TaRe3S5Te3 [No. 6] by optB86b-vdW → density of states within about 0.4 eV of the Fermi level 0.285 states/eV per atom
CdPt4Zn3 [I4/mmm] by MACE-MPA-0 (machine-learned potential) (remark: without LO-TO splitting) → highest zone-center phonon 187 cm-1
PSe2 [No. 166] by r2SCAN+D3(BJ) → formation energy 0.0 eV/atom
Fe2Se3O12 [No. 14] by DFT-PBEsol (remark: not the ground state) → computed band gap 0.7 eV
Ce2FeGe4 [No. 38], +1% axial strain in the [100] direction by DFT-r2SCAN → density of states within about 0.2 eV of the Fermi level 1.058 states/eV per atom, spin polarisation near the Fermi level 22.06 %, largest spin moment on one atom 1.821 μB
Cd7MgS6Se2 [No. 156] by DFT-PBEsol → computed band gap 0.8 eV
HgMnSeTe [P3m1] by SevenNet-0 (machine-learned potential) → elastic constant C44 8.02 GPa, Poisson's ratio (Hill average) 0.401, longitudinal speed of sound in a polycrystal 3.002 km/s, transverse speed of sound in a polycrystal 1.222 km/s, elastic Debye temperature 130.9 K
L12 Fe3Ga, +1.5% axial strain in the [111] direction by LDA (VWN) → density of states within about 0.2 eV of the Fermi level 0.627 states/eV per atom, mean Fermi velocity 2.552 10⁵ m/s, spin polarisation near the Fermi level 0.21 %, largest spin moment on one atom 2.282 μB [measured: unstrained Fe3Ga (Fm-3m): ordered moment = 1.7 μB (for Fe)]
NaAgC2 [No. 131] by DFT-PBEsol → lowest optical phonon at the zone centre (negative if imaginary) -80.59 cm⁻¹
La2Pt2CuAuZn4 [P-4m2], +2.25% uniaxial strain along [110] by DFT-r2SCAN → volume 19 Å³/atom
Ta4GaB [P4/mcc] by DFT (LDA) → computed band gap 0.0 eV
HfTiVTe6 [No. 156] by rev-vdW-DF2 → volume 27 Å³/atom
ordered Mg0.4Zn0.6Te [No. 44] by GW (G₀W₀@r2SCAN) → computed band gap 2.9 eV
Ta3NbFe4Co4Ga4 [No. 215], +1.5% equibiaxial strain in (111) by PET-OMat-S (machine-learned potential) → volume 13 Å³/atom
Li2TlAsS4 [I-42m], +1% biaxial strain in the (100) plane by DFT-r2SCAN → volume 23 Å³/atom
ordered Zr0.5Ti1.5B [No. 1], P1 atomic arrangement with 41% mixed pairs by DFT-HSE06 → density of states within about 0.4 eV of the Fermi level 0.473 states/eV per atom